Hf2N2Te (Immm) by HSE06 → theoretical energy gap 1.44 eV
Hf2ZrRh (P4/mmm) by PBEsol → room-temperature resistivity 40.6 uOhm cm
Sn4SSeTe2 (R3m) by PBEsol → E_f -0.36 eV/atom
2H-TaS2, +3% biaxial strain in the (0001) plane by r2SCAN+D3(BJ) → lattice constant a 3.419 angstrom, lattice parameter c 12.00 angstrom, theoretical density 6.700 g/cm^3, mean NN distance 2.493 angstrom, shortest Ta–X distance (X in the first shell) 2.493 angstrom, largest Ta–ligand distance in the first coordination shell 2.493 angstrom [measured: unstrained TaS2 (hexagonal, P63/mmc): a = 3.314 Å, density = 6.86 g/cm³]
CuAu-type CuInS2 by r2SCAN → E_f -0.65 eV/atom [measured: CuInS2 (I-42d): formation enthalpy = -222 kJ/mol (give or take 0.034, from 902 to 1,110 K, by Knudsen-cell mass spectrometry)]
MgTaCo2 (P4/mmm) by PBEsol → mean atomic volume 13.8 Å3/atom
W3TiN4 (P3m1) by vdW-DF2 → N(E) within ~0.2 eV of EF 0.490 states/eV per atom
Na3RbAg2Bi2 (Pm) by LC-ωPBE → K0 23 GPa
CaHfN2 (I4_1/amd) by AM05 (remark: doubtful: it includes the strain energy of another functional's geometry) → E_f -1.74 eV/atom
LaPdP (P63/mmc) by PBEsol → N(E) within ~0.2 eV of EF 0.350 states/eV per atom
NiCuBi2 (P-3m1) by HSE06 → N(E) within ~0.2 eV of EF 0.314 states/eV per atom, average Fermi velocity 9.234 10⁵ m/s, VRH shear modulus G 32.76 GPa, polycrystalline Young's modulus (Hill) 86.91 GPa, elastic stiffness coefficient c11 128.4 GPa, elastic stiffness coefficient c12 70.40 GPa
SrZrGe2O7 (C2) by MS2 (remark: doubtful: it includes the strain energy of another functional's geometry) → E_f -2.65 eV/atom